CaNi2In2 (I4/mmm), (100) surface, 4.3 Å film
functional: v2-sregTM
work function Φ: 3.59 eV

Sr2GeSe4 (Ama2), As on the Se site (As_Se) (3-fold site), substituted fraction x = 1/16
functional: HSE06
calculated largest spacing between adjacent energy levels near the Fermi level: 1.199 eV
calculated HOMO-LUMO energy gap ΔEHL: 1.199 eV
net spin magnetic moment per cell: 1 μB
largest atomic spin magnetic moment: 0.401 μB
observed: undoped Sr2GeSe4 (Ama2): band gap = 2.0 eV (optical)

W5Ti3 (C2/m), neutral C interstitial (C_i), 24-atom supercell
functional: HSE06
electronic density of states near the Fermi level (within about 0.4 eV): 0.615 states/eV per atom

UPt3 (P63/mmc)
functional: LDA
net magnetization: 0.27 μB per atom

(010)-oriented GaAg2S3 surface (Cc), 6.0 Å slab
functional: r²SCAN+D4
surface energy σ: 0.64 J/m²

Zn3CuSc3Si2 (P31m), neutral Sc on the Zn site (Sc_Zn), pure-element reservoirs, 27-atom supercell
functional: HSE06
remark: doubtful: it includes the strain energy of another functional's geometry
defect formation energy: 1.01 eV

PdBaS2, (110) slab, ~11 Å thick, outermost Ba replaced by Ca
functional: TASK
ionization potential (IP): 4.18 eV

Cu2CeSi2 (I4/mmm), neutral vacancy on the Ce sublattice (V_Ce), 25-atom supercell
functional: r2SCAN
mean outward relaxation of the nearest neighbours around the defect: -0.015 Å
largest displacement magnitude among host-lattice atoms: 0.024 Å